DFT results

formula & space group & system & functional & remark & result & observed \\
\hline
Mo$_{13}$V$_3$ & Amm2 & - & PBEsol & without LO-TO splitting & maximum zone-center phonon frequency (no LO-TO splitting) 289 cm^-1 & - \\
GeBi$_2$S$_2$Te$_2$ & Imm2 & at a pressure of 6 GPa & r2SCAN+rVV10+SOC & - & V/N 26.5 Å^3/atom & - \\
Ti3Al & P63/mmc & +2.4% biaxial strain in the (10-10) plane & EAM (force field) & - & strain energy per atom 12.50 meV/atom; average in-plane stress (σ$_{xx}$ + σ$_{yy}$)/2 (tensile > 0) 4.614 GPa & - \\
ZrTa2SiC4 & P3m1 & - & LAK & - & DOS near E$_F$ (about ±0.2 eV) 0.561 states/eV per atom & - \\
SnZnCu$_2$S$_4$ & Ama2 & - & PET-MAD-S 1.6 (machine-learned potential) & - & V/N 20.0 Å^3/atom & SnZnCu2S4 (I-4): volume = 20.02 Å³/atom (293 K, diffraction) \\
InNaGeS$_4$ & I-4 & - & WC & - & calculated band-gap energy 2.48 eV & - \\
HgSn$_2$PbTe$_4$ & Imma & ordered, space group Imma, 46% unlike pairs & r2SCAN & - & formation energy -0.26 eV atom⁻¹ & - \\
RhYH$_6$ & R-3m & uniaxial strain ∥ [0001]: -1% & r2SCAN & - & V/N 8.2 Å^3/atom & - \\
Ir$_2$Fe & C2/m & uud spin arrangement & PBEsol & - & mean NN distance 2.581 Å & - \\
CTe$_2$ & P4$_2$/mnm & - & DD-r2SCANH & - & calculated minimum vertical band gap 2.506 eV & - \\
ordered Hg$_{0.5}$Zn$_{0.5}$Se$_{0.125}$S$_{0.125}$Te$_{0.75}$ & P1 & under biaxial strain of +3.6% in the (001) plane, other dimensions fixed & Stillinger-Weber (force field) & - & strain energy per atom 26.96 meV/atom; average in-plane stress (σ$_{xx}$ + σ$_{yy}$)/2 (tensile > 0) 3.872 GPa & - \\
HfSrN$_2$O$_8$ & P-3 & - & HSE12 & - & calculated minimum vertical band gap 6.373 eV; median optical transition energy E$_{med}$ 12.10 eV & - \\
Zn$_3$Ni$_2$Hf$_2$ & C2/m & - & PBEsol+DMFT & - & calculated band-gap energy 0.00 eV & - \\
Zr$_6$CO$_2$ & P-31m & lattice parameters set to Ti$_6$CO$_2$ values & HISS & - & calculated band-gap energy 0.00 eV & - \\
InPd$_4$ & Imma & - & PBEsol & without LO-TO splitting & maximum zone-center phonon frequency (no LO-TO splitting) 232 cm^-1 & - \\
Pt$_2$V$_2$Se$_5$Te$_3$ & P3m1 & - & rVV10 & - & total magnetic moment per atom 0.21 μB/atom & - \\
double perovskite NbAlSr$_2$O$_6$ & - & +2.25% equibiaxial strain in (111) & AM05 & - & calculated band-gap energy 2.82 eV & - \\
SrY2H8 & P4/mmm & - & SevenNet-l3i5 (machine-learned potential) & - & lowest Γ-point phonon frequency excluding acoustic modes (imaginary reported as negative) 94.68 cm^-1 & - \\
CuNaRbP & P2$_1$/m & - & HSE06 & - & cell parameter a 6.166 Å; b 5.313 Å; c-axis lattice parameter 6.621 Å; calculated density 3.150 g/cm³; mean NN distance 2.714 Å; lattice parameter β (conventional cell) 99.37 degrees & - \\
AlGaTe2 & Cm & - & LDA & - & calculated band-gap energy 0.64 eV & - \\
Cu$_2$CaSi$_2$ & I4/mmm & - & HSE06 & - & DOS near E$_F$ (about ±0.2 eV) 0.240 states/eV per atom & - \\
CdAg$_3$KC$_6$N$_6$ & P312 & +0.5% equibiaxial strain in (0001) & r2SCAN & - & harmonic mean of the directional hole effective masses 0.914 m_e; strain energy per atom -0.070 meV/atom; average in-plane stress (σ$_{xx}$ + σ$_{yy}$)/2 (tensile > 0) 0.076 GPa & - \\
Mg2Sc6O & Fm-3m & -3.6% biaxial strain in the (001) plane & r2SCAN & - & V/N 20.1 Å^3/atom & - \\
In$_2$Ti$_6$N & P4/mmm & - & LDA & - & DOS near E$_F$ (about ±0.2 eV) 1.250 states/eV per atom & - \\